First-principles data

With DFT (r2SCAN), we obtain for GaTi₂SiN₅ [C222₁] a volume of 10.3 Å³/atom.
With r2SCAN+rVV10, we obtain for BaCu₂Te₂ [I4/mmm] a net magnetic moment of 0.00 μB/atom.
With DFT (r2SCAN), we obtain for a FeZnP₂(11-23) slab [P6₃/mmc] a surface energy of 0.73 J/m2.
With r2SCAN+rVV10, we obtain for Er(OH)Se [Pnnm] a volume of 15.6 Å³/atom.
With r2SCAN+U+rVV10, we obtain for Y₂CoSnO₆ [Pmc2₁] a largest atomic moment of 2.51 μB, a magnetisation of 0.00 T and a lead of parallel spins over the best other order of -12 meV per magnetic atom.
With DFT (r2SCAN), we obtain for a Th₂Co₂In(201) slab [P4/mbm] (spin-restricted) a work function of 3.17 eV.
Calculations on Fe₃Ni₂ [C2/m] with DFT (PBEsol) yield a density of 8.68 g/cm³, an energy above competing phases of 80 meV/atom and a states at Fermi level of 0.96 per eV per atom.
Calculations on Cd3AsI3 [R3m] with DFT (r2SCAN) yield a formation energy of -0.47 eV/atom.
With DFT (r2SCAN), we obtain for Mg₃NBr [R3m] a net magnetic moment of 0.00 μB/atom.
Calculations on Y₈Si [P4/mmm] with DFT (r2SCAN) yield a formation energy of -0.03 eV/atom.
Calculations on Bi₂Mn₂O₃S₂ [I-4m2] with hybrid DFT (HSE06) yield a mean altermagnetic splitting in HSE06 of 0.258 eV.
With DFT (r2SCAN), we obtain for Mg₃MoN₄ [C2] a calculated band gap of 1.84 eV.
Calculations on MoMn₅C₃ [Cm] (double counting: fixed, bands: pbesol, kelvin: 600) with PBEsol+DMFT at 600 K with a fixed double counting yield a magnetic ions' share of the states at the poorer edge of the gap by DMFT, taken as 0 if there is no gap or a wide band sets it of 0.00 %.
With DFT (r2SCAN), we obtain for AlCr₃Te₆ [P-31m] a formation energy of -0.40 eV/atom.
With a learned potential, on a structure that the potential relaxed and DFT didn't, we obtain for Sc₃Ga₂ [Cmmm] a volume by a learned potential, on a structure that it relaxed and DFT didn't of 20.59 Å³ per atom, a formation energy by a learned potential, on a structure that it relaxed and DFT didn't of -0.456 eV per atom and an energy above rivals by a learned potential, on a structure that it relaxed and DFT didn't of 152 meV per atom. As measured, Sc3Ga2 (I4/mcm) has a volume of 20.35 Å³/atom (diffraction).
With DFT (PBEsol), we obtain for a Re₃Al(210) slab [Pm-3n] a surface energy of 2.61 J/m2.